DFT results

optPBE-vdW gives Ba2Ge3Si (No. 187) a volume of 28 Å³ per atom.
HSE06 predicts that VWCN (No. 38) has a volume of 9 Å³ per atom.
GFN1-xTB (tight binding) predicts that Si2CGe (P63mc) (-1.5% biaxial strain in the (0001) plane) has a volume of 16 Å³ per atom.
r²SCAN gives BaMgAu2Zn2 (No. 12) a volume of 23 Å³ per atom.
r2SCAN+D3(BJ) gives HfSe2Br2 (C2/m) a volume of 27 Å³ per atom.
r²SCAN gives Ga3B4P7 (No. 160) a volume of 15 Å³ per atom.
optB88-vdW predicts that ZnZr3 (No. 63) has a volume of 21 Å³ per atom.
r²SCAN gives antiperovskite Ti3InN (+4.5% uniaxial strain along [001]) a volume of 15 Å³ per atom.
PET-OMAD-S (machine-learned potential) predicts that Ag2In3Al3 (No. 155) has a volume of 20 Å³ per atom.
rMS-RPBEl predicts that TaW2MoSi8 (No. 47) has a volume of 14 Å³ per atom.
LAK gives InGaN2 (R-3m) (at 1.5 GPa) a volume of 11 Å³ per atom.
AM05 predicts that distrontium germanide (No. 225) (-1.5% uniaxial strain along [111]) has a volume of 36 Å³ per atom. Experiment gives unstrained Sr2Ge (Pnma) a volume of 33.67 Å³/atom (diffraction).
LDA gives LuCoH6 (No. 166) a volume of 7 Å³ per atom.
r²SCAN gives Ir3RhP4S4 (No. 146) a volume of 15 Å³ per atom.
OFR2 predicts that ZrTi2N (No. 65) has a volume of 15 Å³ per atom.
PBEsol gives InGaMgO4 (No. 160) a volume of 12 Å³ per atom.